1. RhPtNiAl3 in #99: PBE mean density of states in a window of roughly ±0.2 eV centred on EF 0.369 states/eV per atom
2. Ta in Im-3m: r2SCAN mean density of states in a window of roughly ±0.2 eV centred on EF 1.264 states/eV per atom, mean carrier speed at the Fermi energy 6.125 10⁵ m/s
3. WMoCSi in #156: PBEsol (remark: without LO-TO splitting) maximum zone-center phonon frequency (no LO-TO splitting) 618 cm-1
4. TiSiC2 in #156, uniaxially strained by +2.25% along [11-20], zero transverse strain: LDA E(ε) − E(0) 6.194 meV atom⁻¹, stress along the uniaxial loading direction (positive for tension) 7.604 GPa
5. fluorite CdF2 in #225, (001) biaxial strain, ε = +1.6%: PBEsol (remark: without LO-TO splitting) maximum zone-center phonon frequency (no LO-TO splitting) 312 cm-1 [experiment: unstrained CdF2 (Fm-3m): highest zone-centre phonon 315 cm⁻¹ (300 K, Raman scattering)]
6. B2 KCl: PBE+D3(BJ) computed Eg (direct) 5.322 eV [experiment: KCl (rocksalt, Fm-3m): band gap 8.4 eV]
7. hcp Mg, (10-10) biaxial strain, ε = +3%: PBE volume 24 Å³/atom [experiment: unstrained Mg (P63/mmc): volume 23.79 Å³/atom (diffraction)]
8. zinc-blende AlP in F-43m, +2.25% shear strain between [001] and [110]: r2SCAN computed E_gap 1.8 eV [experiment: unstrained AlP (F-43m): band gap 2.5 eV (300 K)]
9. TiTa2NbGe4 in I-4m2: PBEsol K0 152 GPa
10. HfZr2TiN4 in #123: PBEsol (remark: without LO-TO splitting) maximum zone-center phonon frequency (no LO-TO splitting) 552 cm-1
11. ilmenite-type MgSiO3, at 12 GPa: PBEsol a 4.677 Å, c-axis length 13.27 Å, ρ 3.980 g/cc, mean NN distance 1.790 Å, minimum first-shell coordination distance d_min of Mg 1.957 Å, maximum first-shell bond length around magnesium 2.114 Å [experiment: MgSiO3 (akimotoite, R-3) at ambient pressure: density 3.8 g/cm³; MgSiO3 (ilmenite, R-3) at ambient pressure: a = 4.72, c = 13.52 Å]
12. ordered In0.5Ga0.5N in #115: PBEsol volume 13 Å³/atom
13. Nb6InSn in #200: rev-vdW-DF2 volume 19 Å³/atom
14. SrWSe4 in #88: PET-OMAD-S (machine-learned potential) lowest ω_opt(Γ) (< 0 if imaginary) 15.39 cm-1
15. hexagonal WC in #187, (10-10) biaxial strain, ε = +2.25%: PBEsol volume 11 Å³/atom [experiment: unstrained WC (P-6m2): volume 10.38 Å³/atom (diffraction)]
16. BeZnSe2 in #160, (0001) biaxial strain, ε = +1.5%: PBEsol (remark: doubtful) c-axis lattice thermal conductivity at room temperature 17.76 W m⁻¹ K⁻¹
17. hcp Re in #194, (0001) biaxial strain, ε = +2.4%: r2SCAN (remark: without LO-TO splitting) maximum zone-center phonon frequency (no LO-TO splitting) 102 cm-1
18. ordered K0.75Na0.25Br in #221: PBEsol transverse acoustic velocity vT in polycrystalline form 1.740 km/s, θD from the mean sound velocity 179.4 K
19. zinc-blende InP in F-43m, +1% biaxial strain in the (110) plane: PBEsol on HSE06 bands with spin–orbit coupling directionally averaged electron mobility at room temperature 3919 cm² V⁻¹ s⁻¹, average electron mobility in the strained plane at room temperature 3951 cm² V⁻¹ s⁻¹, μe,⊥(300 K) along the strain-plane normal 3855 cm² V⁻¹ s⁻¹, directionally averaged hole mobility at room temperature 266.8 cm² V⁻¹ s⁻¹, 300 K average hole mobility in the plane of the applied strain 128.4 cm² V⁻¹ s⁻¹, p-type carrier mobility at room temperature, perpendicular to the plane of applied strain 543.5 cm² V⁻¹ s⁻¹ [experiment: unstrained InP (cubic, F-43m): electron mobility 4600 cm²/(V s) (300 K); unstrained InP (zincblende, F-43m): hole mobility 0.015 m²/(V s), or 150 cm²/(V s) (298 K)]
20. MoAlN2 in #156: PBE mean density of states in a window of roughly ±0.2 eV centred on EF 0.751 states/eV per atom, mean carrier speed at the Fermi energy 2.315 10⁵ m/s
21. fcc Au, at 4.5 GPa: PBE volume 17 Å³/atom [experiment: Au (Fm-3m) at ambient pressure: volume 16.96 Å³/atom (diffraction)]
22. delta′-NbN in P63/mmc, +1% biaxial strain in the (0001) plane: PBE volume 11 Å³/atom [experiment: unstrained NbN (P63/mmc): volume 10.55 Å³/atom (diffraction)]
23. LiAg in #221, cell parameters taken from ScAg: PBEsol (remark: doubtful) mean carrier speed at the Fermi energy 9.003 10⁵ m/s
24. antifluorite Na2Te, under uniaxial strain of -0.8% in the [110] direction: PBE computed Eg (direct) 1.852 eV